Computed values

When HfSi3O8 in P3, #143 is calculated with PBE (remark: doubtful), the average volume per atom is 18.8 Å3/atom.

We ran r²SCAN+D3(BJ) on SnF2Br2 in Cmmm, #65 ((010) plane strained biaxially by +2.4%) and found that its average volume per atom is 28.7 Å3/atom.

We ran PET-OMat-S (machine-learned potential) on InCu2Co in P4mm, #99 and found that its ΔHf is 0.16 eV atom⁻¹.

When Al2PAs in R3m (+1% uniaxial strain along [0001], other dimensions held) is calculated with PBEsol, the low-frequency dielectric constant is 11.1.

We ran HSE06 on LuScO3 in P3m1, #156 and found that its calculated E_gap is 5.43 eV.

We ran r²SCAN on TaHfSiO6 in Imm2, #44 and found that its average volume per atom is 9.7 Å3/atom.

When MoTaSe4 in P-6m2, #187 (uniaxial [11-20] strain of +3%) is calculated with LAK, the electronic density of states near the Fermi level (within about 0.2 eV) is 0.393 states/eV per atom.

We ran HSE06@PBE on wurtzite zinc monosulfide ((0001) plane strained biaxially by +1%) and found that its calculated E_gap is 3.17 eV. In experiments on unstrained ZnS (2H, P63mc), the band gap is 3.91 eV (2 K, gap at Gamma).

We ran LDA on a two-dimensional crystal of Sn2GeSe6 and found that its conduction band minimum below the vacuum level is 5.58 eV.

We ran PET-OMat-S (machine-learned potential) on AlIn2PSb2 in P3m1, #156 (under an applied pressure of 2 GPa) and found that its average volume per atom is 29.7 Å3/atom.

When ordered Pd2Ge0.5Si0.5 in P-6m2, #187 is calculated with PBEsol, the average volume per atom is 14.2 Å3/atom.

When CsCl-type RhMg in Pm-3m is calculated with PBEsol, the ΔHf is -0.39 eV atom⁻¹.

When ZnLa4As4O in P-43m, #215 ((001) plane strained biaxially by -3%) is calculated with r²SCAN+rVV10 (remark: doubtful: the gap is so narrow that the bands may be crossed or inverted), the calculated smallest valence-to-conduction band gap at the same k-point is 0.064 eV.

When Pt3PdGe2Si2 in Pm, #6 ((001) plane strained biaxially by -2.4%) is calculated with PBE, the distance from silicon to the furthest atom in its first coordination sphere is 2.898 Å and the strain component in the direction normal to (001) is 2.689 %.

We ran LDA on SrCaTa2O6 in Imm2 (-3.6% biaxial strain in the (001) plane, other dimensions held) and found that its electronic density of states near the Fermi level (within about 0.2 eV) is 0.269 states/eV per atom.

When Ga3InSe3S in P3m1, #156 ((0001) plane strained biaxially by +1.6%) is calculated with PBE+D3(BJ), the strain component in the direction normal to (0001) is -1.157 %.

When Cs2NaInF6 in Fm-3m is calculated with PBEsol, the calculated E_gap is 5.56 eV.

When ordered RbCl0.6Br0.4 in Immm, #71 (biaxially strained by +1% in the (001) plane, cell otherwise fixed) is calculated with PBEsol, the mean nearest-neighbor separation is 3.306 Å, the shortest bond length from Rb to its first coordination sphere is 3.277 Å and the distance from rubidium to the furthest atom in its first coordination sphere is 3.435 Å.

We ran PBE on rock-salt HfN in Fm-3m (-1.6% biaxial strain in the (001) plane) and found that its calculated E_gap is 0.00 eV. In the lab, unstrained HfN (Fm-3m) shows a band gap of 0 eV (a metal, no gap).

When Cd4Mg3O7 in R3m, #160 is calculated with MACE-MPA-0 (machine-learned potential), the compression modulus is 91 GPa.

We ran r²SCAN on TaCs3O8 in I-42m, #121 ((110) plane strained biaxially by +3%) and found that its electron effective mass is 1.13 m₀.

We ran PBE+D4 on β-indium(II) selenide (under an applied pressure of 2 GPa) and found that its average volume per atom is 28.0 Å3/atom.

We ran rev-vdW-DF2 on CSi13 in R3 and found that its calculated E_gap is 0.70 eV.

When Hg2Cd2SeSTe2 in Pmm2, #25 is calculated with PBEsol, the ΔHf is -0.30 eV atom⁻¹.